DFT results

According to DFT (r2SCAN), Sc2MnCuSi4 [Amm2] (+1.2% biaxial strain in the (001) plane) has a near-Fermi-level density of states (DOS, window half-width ≈ 0.2 eV) of 0.445 states/eV per atom, a strain energy of 4.094 meV atom⁻¹ and an average in-plane stress (tensile positive) of 3.909 GPa. According to PET-OMat-S (machine-learned potential), HfZr4Zn5 [P4/mmm] has an average volume per atom of 18.5 Å³ per atom. According to DFT (r2SCAN), BaSc4O7 [Pmmn] has an average electron effective mass of 0.56 m₀. According to GLLB-SC, Sr$_2$SiGeH$_{12}$ [No. 166] ((0001) in-plane biaxial strain of -1.2%) has a calculated minimum direct band gap of 4.237 eV. According to DFT-PBEsol, SrCaZnS3 [Cmcm] has a calculated minimum direct band gap of 2.423 eV. According to DFT-PBEsol, CaTiSiGeO7 [P1] (remark: doubtful) has an average electron effective mass of 4.42 m₀. At the hybrid DFT (HSE06) level, Fe3SnCd2 [P4/mmm] (on the lattice of Fe3GaCd2) shows a calculated E$_g$ of 0.00 eV. According to HSE06+D3, Zr$_2$Hf$_2$Se$_7$Te [No. 6] (-1.5% uniaxial deformation along [100]) has a first-shell Hf bond distance (max.) of 2.878 Å and a mean lateral strain ε$_{lat}$ of 0.266 %. According to DFT-PBEsol, Ba2CdO3 [I4/mmm] has an average electron effective mass of 0.38 m₀. At the PET-OMat-S (machine-learned potential) level, NbTaCd$_4$O$_9$ [No. 158] shows a G$_{VRH}$ of 36.05 GPa, a modulus of elasticity (Hill average) of 98.97 GPa, an elastic constant C$_{11}$ of 211.5 GPa, an elastic constant C$_{12}$ of 124.8 GPa, an elastic constant C$_{13}$ of 85.06 GPa and an elastic constant C$_{33}$ of 171.1 GPa. At the DFT-PBEsol level, ZrTiV2Pd12 [I4/mmm] shows an a-axis length of 5.490 Å, a c lattice constant of 15.52 Å, a crystal density of 10.78 g/cc and a mean nearest-neighbor separation of 2.724 Å. At the DFT-PBEsol level, Zr$_5$Se$_8$ [No. 166] (keeping the Zr$_5$S$_8$ lattice) shows a near-Fermi-level density of states (DOS, window half-width ≈ 0.4 eV) of 0.375 states/eV per atom. At the MACE-MPA-0 (machine-learned potential) level, Ni$_3$Mn$_2$ [No. 139] (remark: not the ground state; doubtful: it relaxed to a cell whose proportions differ from the given one's by over 8%) shows an average volume per atom of 12.1 Å³ per atom. At the r²SCAN+D3(BJ) level, MnAt2 [C2/m] shows a hole conductivity effective mass (directional harmonic mean) of 0.582 m₀ and a maximum atom-resolved spin moment of 4.636 Bohr magnetons. At the DFT (r2SCAN) level, NiBa$_3$O$_4$ [No. 167] (-1% uniaxial deformation along [0001]) shows a magnetic moment per atom of 0.25 μB per atom. According to DFT (r2SCAN), Pb$_3$Se$_4$ [No. 55] has an average volume per atom of 30.6 Å³ per atom. According to rev-vdW-DF2, Mo$_2$WO$_8$ [No. 164] ((001) in-plane biaxial strain of +2%) has a near-Fermi-level density of states (DOS, window half-width ≈ 0.4 eV) of 0.309 states/eV per atom, a strain energy of 5.507 meV atom⁻¹ and an average in-plane stress (tensile positive) of 2.773 GPa. At the DFT (r2SCAN) level, anti-ThCr2Si2-type BiGd$_2$O$_2$ shows an average volume per atom of 20.8 Å³ per atom. At the DFT (LDA) level, Pd3Sn [Fm-3m] (on the lattice of Cu3Sn) shows a near-Fermi-level density of states (DOS, window half-width ≈ 0.2 eV) of 0.348 states/eV per atom and an average band velocity magnitude at E$_F$ of 9.596 10⁵ m/s. According to r²SCAN+D3(BJ), ordered SnS$_{1.25}$Te$_{0.75}$ [No. 156] (+1% uniaxial deformation along [1$\bar{1}$00]) has a mean lateral strain ε$_{lat}$ of -0.328 %. According to DFT (LDA), In$_2$CaO$_4$ [No. 227] has a calculated E$_g$ of 2.16 eV. As measured, In2CaO4 (orthorhombic, Pnma) has a band gap of 3.88 eV (powder, diffuse reflectance). At the DFT-PBEsol level, Fe$_4$MnV$_5$ [No. 123] shows a bulk elastic modulus of 242 GPa. According to OFR2, AuV$_2$ [No. 139] has a calculated E$_g$ of 0.00 eV. According to SevenNet-l3i5 (machine-learned potential), Co$_{10}$MoTi [No. 148] (remark: without LO-TO splitting) has a highest phonon wavenumber at q = 0 (without LO–TO splitting) of 294 1/cm.